Q: What does vdW-DF give for HfTaC2 (space group P2/m) (+2.4% uniaxial strain along [100])?
A: The average volume per atom is 12 Å³ per atom.

Task: estimate the PBEsol result for Y4PSe3 (space group Pm-3m).
Answer: average volume per atom 23 Å³ per atom

Task: estimate the AM05 result for Nb3Sr2BaO9 (space group P-3m1).
Answer: average volume per atom 13 Å³ per atom

Q: What does r2SCAN give for BaPbTi2O6 (space group P4mm)?
A: The average volume per atom is 13 Å³ per atom.

Q: What does PBE+D3(BJ) give for In3Sb3SeTe8 (space group Cm) (ε_biax = +1.6% in the (001) plane)?
A: The average volume per atom is 31 Å³ per atom.

Q: What does r2SCAN give for Pt3Zn3Sn2 (space group Pmm2)?
A: The average volume per atom is 17 Å³ per atom.

Q: What does PET-OMat-S (machine-learned potential) give for GeS (space group P-6m2)?
A: The average volume per atom is 20 Å³ per atom.
In experiments on GeS (Pnma), the volume is 20.48 Å³/atom (diffraction).

Task: estimate the PBEsol result for SnGeSi4 (space group P-1) (uniaxial [010] strain of -0.5%).
Answer: average volume per atom 22 Å³ per atom